Simulation summary

compound; space group; case; theory; remark; result; expt.
zinc-blende copper monochloride; -; ε_[001] = -1%, uniaxial; GW (G0W0 from PBE); -; computed smallest direct gap 1.678 eV; unstrained CuCl (F-43m): band gap = 3.4 eV
monoclinic AlIn₃N₄; Pm; (001) in-plane biaxial strain of +3%; LAK; -; mean electron effective mass 0.12 m_e; -
K2SbNbO6; Pmm2; -; r²SCAN; -; volume 12.7 Å³/atom; -
MnP-type nickel monosilicide; -; ε_[001] = +2.4%, uniaxial; PW91; -; volume 12.3 Å³/atom; unstrained NiSi (Pnma): volume = 12.09 Å³/atom (diffraction)
SnGeRhVTe₆; -; atomically thin sheet, both in-plane lattice constants changed by +2.4%; r²SCAN; doubtful; electron affinity 4.79 eV; -
hexagonal ZnScSi; P-6m2; -; r²SCAN; -; "density of states within about 0.4 eV of the Fermi level 0.401 states/eV per atom; highest zone-centre vibration of the computed cell 358.0 cm⁻¹"; -
tetragonal AlScN₂; P-4m2; -; GW (G0W0 from PBE); -; computed smallest direct gap 4.093 eV; -
GaAlN2; P3m1; -; r²SCAN; -; volume 10.9 Å³/atom; -
tetragonal Al₂GaInN₄; I-42m; -; HSE06@PBE; -; computed band gap 2.93 eV; -
WTiO4; Pmn21; -1% biaxial strain in the (001) plane; r²SCAN; -; "density of states within about 0.4 eV of the Fermi level 0.396 states/eV per atom; energy relative to the unstrained cell 2.180 meV/atom; mean in-plane stress, positive in tension -3.015 GPa"; -
wurtzite AlN; P63mc; -1.5% biaxial strain in the (0001) plane; PBE; -; computed band gap 4.36 eV; unstrained AlN (wurtzite, P63mc): band gap = 6.2 eV (298 K)
cubic ZnMg₃O₄; Pm-3m; -; PBE; -; "shear modulus (Hill average) 101.8 GPa; Young's modulus (Hill average) 250.4 GPa; energy relative to the P4/mmm structure -1.91 meV/atom; Poisson's ratio (Hill average) 0.229; longitudinal speed of sound in a polycrystal 8.219 km/s"; -
CuAu-I AlGaAs₂; -; (001) in-plane biaxial strain of -1.5%; PET-OMAD-S (machine-learned potential); -; "energy relative to the unstrained cell 3.211 meV/atom; mean in-plane stress, positive in tension -1.527 GPa"; -
rhombohedral CoFeC₂O₆; R-3; (0001) in-plane biaxial strain of -2.4%; LDA; -; net magnetic moment 0.70 μB/atom; -
cubic dizinc stannate; Fd-3m; using the Cd₂SnO₄ cell parameters; PBE; -; "mean distance to the nearest neighbour 2.147 Å; mean distance from the Zn site to its 6 nearest neighbours 2.284 Å"; -
monoclinic NbHfAs₄; Cm; -; PET-OMat-S (machine-learned potential); -; "shear modulus (Hill average) 53.43 GPa; Young's modulus (Hill average) 134.9 GPa; Poisson's ratio (Hill average) 0.262; longitudinal speed of sound in a polycrystal 4.506 km/s; transverse speed of sound in a polycrystal 2.558 km/s; elastic Debye temperature 315.4 K"; -
tetragonal SnTi₂Ba₃O₉; P4/mmm; (100) in-plane biaxial strain of +0.8%; rigid-ion Morse (force field); -; "energy relative to the unstrained cell 1.274 meV/atom; mean in-plane stress, positive in tension 1.903 GPa"; -
cubic TaGe; F-43m; -; WC; -; computed band gap 0.00 eV; -
monoclinic Sn₇S₂Se₅; C2/m; -; PBEsol; -; mean distance from the Sn site to its 6 nearest neighbours 2.942 Å; -
monoclinic hafnium titanate; Cm; -; PW91; doubtful: it includes the strain energy of another functional's geometry; formation energy -3.25 eV/atom; HfTiO4 (orthorhombic alpha-PbO2 type, disordered, Pbcn): formation enthalpy = -2034 kJ/mol, or -3.513 eV/atom (powder, 298 K, oxide-melt solution calorimetry with tabulated oxide enthalpies)
rhombohedral VNb₂TaN₄; R3m; under 4.5 GPa pressure; SCAN; -; computed band gap 0.00 eV; -
SnSiS4; P2/m; -; PBE+D3(BJ); -; volume 20.2 Å³/atom; -
Pb3S2Se; P-3m1; -; PBEsol; -; bulk modulus 58 GPa; -
monoclinic Ge₄SSe₂Te; Pm; -; LDA; -; hole mass (harmonic mean over directions) 0.531 m_e; -
trigonal Ga₃PAsSb; P3m1; +1.5% biaxial (0001) strain at constant perpendicular cell length; PBEsol; -; computed band gap 0.00 eV; -
PbSnSSe; P4/mmm; +2% uniaxial strain along [110], other dimensions held; LDA; -; lowest optical phonon at the zone centre (negative if imaginary) -98.39 cm⁻¹; -
orthorhombic NiPtCo₂; Pmmm; -; LDA; -; formation energy -0.01 eV/atom; -
hexagonal MoPF; P-6m2; -; PBE+D3(BJ); -; "density 5.555 g/cm³; mean distance to the nearest neighbour 2.379 Å; lattice constant a 2.816 Å; lattice constant c 12.71 Å; mean distance from the P site to its 9 nearest neighbours 2.714 Å"; -
trigonal Bi₂Pb₂Se₅; P-3m1; -; GW (G0W0 from PBEsol); -; computed smallest direct gap 0.580 eV; -
cubic TiCoF₆; Fm-3m; -; r²SCAN+rVV10; "not the ground state; doubtful: the run may have ended in a false, metastable or unconverged electronic or spin state"; density of states within about 0.2 eV of the Fermi level 0.834 states/eV per atom; -
trigonal Cr₂NaK₃O₈; -; ε_[0001] = +3%, uniaxial; SevenNet-0 (machine-learned potential); -; "energy relative to the unstrained cell 2.000 meV/atom; uniaxial stress, positive in tension 1.237 GPa"; -
W6C5; C2/m; -; WC; -; volume 10.9 Å³/atom; -